Benchmark for CuH10C10P2O2I (C2)

Volume: expt.: 12.50 Å³/atom (103 K, diffraction) | calculated: r2SCAN+rVV10 12.09 Å³/atom